RhCo4Ni [P3m1], +2.25% uniaxial strain along [1-100], other dimensions held by PBEsol → mean distance to the nearest neighbour 2.453 Å, shortest distance from Rh to its first shell of neighbours 2.517 Å, longest distance from Rh to its first shell of neighbours 2.615 Å
inverse spinel magnesium gallium oxide [No. 74], under uniaxial strain of +1.5% in the [001] direction by PET-OMAD-S (machine-learned potential) → energy relative to the unstrained cell 1.356 meV/atom, uniaxial stress, positive in tension 2.778 GPa
C1 Pb1 Si1 Sn1 [No. 160] by rev-vdW-DF2 → volume 20.9 Å³/atom
ScAlTa2O8 [Imm2] by LAK → hole mass (harmonic mean over directions) 2.086 m_e
GaBAsSb [R3m] by revPBE → lowest optical phonon at the zone centre (negative if imaginary) 31.36 cm⁻¹
Mn2SbPSe6, sheet by r2SCAN (remark: not the ground state) → net moment 0.80 μB/atom
Al2Se3 (aluminium selenide) [No. 164], under uniaxial strain of +1.6% in the [1-100] direction by PBE+D3(BJ) → lattice constant a 3.693 Å, lattice constant c 9.216 Å, density 4.483 g/cm³, mean distance to the nearest neighbour 2.504 Å, shortest distance from Se to its first shell of neighbours 2.447 Å, longest distance from Se to its first shell of neighbours 2.792 Å; vs experiment: unstrained Al2Se3 (defect wurtzite, P63mc): density = 3.91 g/cm³
O2 Pb1 Zn1 [No. 99] by AM05 → calculated band gap 1.57 eV
Cd4 Se2 Te3 Zn1 [No. 44] by PBEsol → hole mass (harmonic mean over directions) 0.135 m_e
Mg1 Zr3 [No. 221] by PBEsol+SOC → calculated band gap 0.00 eV
Nb1 S4 W1, two-dimensional crystal, cell parameters taken from NbWSe4 by PBEsol → mean distance to the nearest neighbour 2.432 Å, height between the outermost atoms 3.045 Å, mean distance from the S site to its 3 nearest neighbours 2.453 Å
Al1 C2 Si1 Ta4 [No. 6], at 20 GPa by PET-OMAD-S (machine-learned potential) → volume 12.6 Å³/atom
tetragonal Ruddlesden-Popper Sr3Hf2O7, under uniaxial strain of -2% in the [110] direction by PBEsol → mean electron mass 0.49 m_e
In4N3As [Amm2], -2% biaxial strain in the (010) plane by PBEsol → density of states within about 0.2 eV of the Fermi level 0.124 states/eV per atom
ordered Sn0.125Si0.875C [No. 156], under uniaxial strain of -1.5% in the [11-20] direction by GFN1-xTB (tight binding) → energy relative to the unstrained cell 2.893 meV/atom, uniaxial stress, positive in tension -5.386 GPa
marcasite-type osmium diphosphide, under uniaxial strain of -1% in the [100] direction by PBEsol (remark: doubtful) → static permittivity 29.8
Mo [Im-3m] by PBEsol → density of states within about 0.2 eV of the Fermi level 0.615 states/eV per atom, mean Fermi velocity 8.062 10⁵ m/s, Drude plasma energy (mean over directions) 8.842 eV, resistivity times mean free path, ρλ (mean over directions) 5.862 10⁻¹⁶ Ω m²; vs experiment: plasma energy = 7.5 eV; Mo (Im-3m): product of resistivity and mean free path = 6.2 10⁻¹⁶ Ω m² (film, 295 K, by Fuchs' model, Fuchs-Sondheimer fit of resistivity against thickness)
Al1 B2 In1 N4 [No. 6], +1% (010) biaxial strain by HSE06@PBE → calculated band gap 1.92 eV
NaSH (sodium bisulfide) [No. 57] by PBEsol+D3(BJ) → volume 15.4 Å³/atom
B7 In1 N8 [No. 38] by PBE0@PBE → calculated band gap 2.52 eV
γ-GaSe [R3m], +1.2% biaxial strain in the (0001) plane by rev-vdW-DF2 → volume 25.3 Å³/atom; vs experiment: unstrained GaSe (P63/mmc): volume = 24.24 Å³/atom (diffraction)
Cd1 Se2 Sn1 [No. 187] by rVV10 → energy of formation -0.28 eV/atom
AlGaP2 [Pmm2] by PBEsol → energy of formation -0.49 eV/atom
Ti1 W3 [No. 10] by r²SCAN+rVV10 → energy of formation -0.05 eV/atom